At the DFT-PBEsol level, Zn₄ZrSrSb₄ (P2/m) (+1.5% biaxial strain in the (001) plane) shows an average volume per atom of 24.3 Å^3/atom.

Experimentally, NaYO2 (C2/c) has a volume of 13.62 Å³/atom (diffraction). At the DFT-PBE level, sodium yttrium oxide (I4₁/amd) shows an average volume per atom of 13.9 Å^3/atom.

According to rev-vdW-DF2, GST124 (R3m) (-1.5% biaxial strain in the (0001) plane) has an average volume per atom of 30.8 Å^3/atom.

At the PET-OMat-S (machine-learned potential) level, ordered Zr₀.₅Ti₀.₅Ni (Pm) (remark: doubtful) shows an average volume per atom of 15.3 Å^3/atom.

In experiments on Al2Ti (Cmmm), the volume is 16.09 Å³/atom (diffraction). At the DFT (LDA) level, Al₂Ti (I4/mmm) shows an average volume per atom of 15.3 Å^3/atom.

According to DFT-PBE, AlGaIn₂O₆ (R3) (+2.25% uniaxial strain along [0001]) has an average volume per atom of 11.4 Å^3/atom.

Experiment gives SiO2 (P42/mnm) at ambient pressure a volume of 7.79 Å³/atom (diffraction). According to BKS (force field), stishovite (SiO2) (P42/mnm) (at 4 GPa) has an average volume per atom of 7.6 Å^3/atom.

According to DFT-PBE, Fe₂₀Be₃C₆ (Fm3̄m) has an average volume per atom of 9.5 Å^3/atom.

According to GFN1-xTB (tight binding), SbB₅N₆ (Amm2) has an average volume per atom of 10.5 Å^3/atom.

At the MACE-MPA-0 (machine-learned potential) level, Pd5ZnSe (P4/mmm) shows an average volume per atom of 16.1 Å^3/atom.

According to PET-OMat-S (machine-learned potential), VMoTi₂Si₄ (Pmm2) has an average volume per atom of 14.5 Å^3/atom.

At the PET-OMAD-S+D3(BJ) (machine-learned potential) level, WSSe (P-3m1) shows an average volume per atom of 17.7 Å^3/atom.

According to GFN1-xTB (tight binding), Si₂CGe (Pm) (+0.8% uniaxial strain along [001]) has an average volume per atom of 16.8 Å^3/atom.

At the DFT-PBEsol level, ordered Cd₀.₂Hg₀.₈S (I4̄m2) shows an average volume per atom of 25.3 Å^3/atom.

At the GFN1-xTB (tight binding) level, Ni₃CoSi₄ (Pmc2₁) (+2.4% biaxial strain in the (001) plane) (remark: doubtful: it relaxed to a cell whose proportions differ from the given one's by over 8%) shows an average volume per atom of 13.7 Å^3/atom.

Measurements on unstrained ZrO2 (Pca21) find a volume of 11.28 Å³/atom (diffraction). According to DFT (r2SCAN), ZrO2 (Pca21) (-1% biaxial strain in the (001) plane) has an average volume per atom of 11.2 Å^3/atom.

Experimentally, Sb2Te3 (R-3m) has a volume of 31.97 Å³/atom (302 K, diffraction). According to PBE+D3(BJ), Sb2Te3 (R-3m) has an average volume per atom of 31.5 Å^3/atom.

According to PBE+D3(BJ), PbGeF8 (C2/m) (remark: doubtful) has an average volume per atom of 13.8 Å^3/atom.

Measurements on SbNbO4 (Pna21) find a volume of 13.47 Å³/atom (diffraction). At the SevenNet-0 (machine-learned potential) level, SbNbO4 (Cmmm) shows an average volume per atom of 13.9 Å^3/atom.

According to PET-OMat-S (machine-learned potential), SnPbSeTe (P4/mmm) (at 1 GPa) has an average volume per atom of 31.1 Å^3/atom.

At the DFT-PBE level, HfSnO₃ (Pm3̄m) (at 3 GPa) shows an average volume per atom of 14.1 Å^3/atom.

According to DFT-PBE, Hf₂CaSrO₆ (P4/mmm) has an average volume per atom of 14.0 Å^3/atom.

According to DFT (r2SCAN), In₅P₂AsBi₂ (Cm) has an average volume per atom of 30.9 Å^3/atom.

When HgSe (F-43m) is measured, the volume is 27.98 Å³/atom (diffraction). According to Stillinger-Weber (force field), zincblende mercuric selenide has an average volume per atom of 28.1 Å^3/atom.